Simulation summary

Tl-2212 (Ba2CaCu2O8Tl2), at 12 GPa | PET-MAD-S 1.6 (machine-learned potential) | mean atomic volume 13.3 Å³ per atom [experimental value: Ba2CaCu2O8Tl2 (I4/mmm) at ambient pressure: volume = 14.52 Å³/atom (diffraction)]
triclinic C14H14N4Se6 [P-1] | rVV10 | mean atomic volume 11.5 Å³ per atom